DFT results

Calculations on CaMn2P2 in I4/mmm (collinear AFM, moments changing sign from one (110) plane to the next) with SOGGA11 yield a density of states within about 0.4 eV of the Fermi energy of 0.947 states/eV per atom and a largest on-site spin moment of 0.620 μ_B. As measured, CaMn2P2 (P-3m1) has an ordered moment of 4.2 μB (for Mn, give or take 0.5, at a low temperature, by neutron diffraction, on a single crystal).
With PBEsol, we obtain for GaSnO3 in P-31m (keeping the AlSnO3 lattice) a bulk modulus B_0 of 132 GPa.
Calculations on CoPt in Pmma (P = 20 GPa) with r2SCAN yield a density of states within about 0.2 eV of the Fermi energy of 0.753 states/eV per atom, an average Fermi velocity of 3.816 10⁵ m/s, a spin polarization ratio near the Fermi energy of -62.83 % and a largest on-site spin moment of 2.136 μ_B. Measurements on CoPt (CuAuI type, P4/mmm) at ambient pressure find an ordered moment of 1.6 μB (for Co, ordered).
With PET-OMat-S (machine-learned potential), we obtain for stannite Cu2ZnGeTe4 a cell volume per atom of 28.0 Å^3/atom.
Calculations on beta-MnO2 in P42/mnm (+0.75% biaxial strain in the (001) plane) with HISS yield a calculated E_gap of 2.44 eV. Experiment gives unstrained MnO2 (pyrolusite, P42/mnm) a band gap of 0.25 eV.
With r2SCAN+rVV10, we obtain for Ga2AlN2P in P6_3mc (-1.5% [1-100] uniaxial strain) a calculated E_gap of 0.00 eV.
With PBEsol, we obtain for Al2Ge3 in Fmmm a density of 5.201 g/cc, an average nearest-neighbor distance of 2.820 Å, a cell length a of 4.889 Å, a unit-cell edge length b of 4.903 Å, a length of lattice vector c of 14.48 Å and a mean Al-site bond distance (CN = 9) of 2.836 Å.
With PBEsol, we obtain for Ba4CuAuSb2 in P4/mmm (keeping the Ba4CuAuAs2 lattice) (remark: doubtful: the gap is so narrow that the bands may be inverted) a conduction-band effective mass of 0.13 m₀.
With LDA (VWN), we obtain for rock-salt LaN in Fm-3m a calculated E_gap of 0.00 eV.
Calculations on VFeCoGa in F-43m with r2SCAN (remark: doubtful) yield a cell volume per atom of 11.6 Å^3/atom.
With PBEsol, we obtain for PtRhNiAl3 in P4mm (-1.2% [110] uniaxial strain) a density of states within about 0.2 eV of the Fermi energy of 0.337 states/eV per atom.
Calculations on Pb2Se3 in R-3c with r2SCAN (remark: doubtful: the cell's symmetry or starting geometry may have kept it from a lower structure) yield a density of states within about 0.2 eV of the Fermi energy of 0.843 states/eV per atom.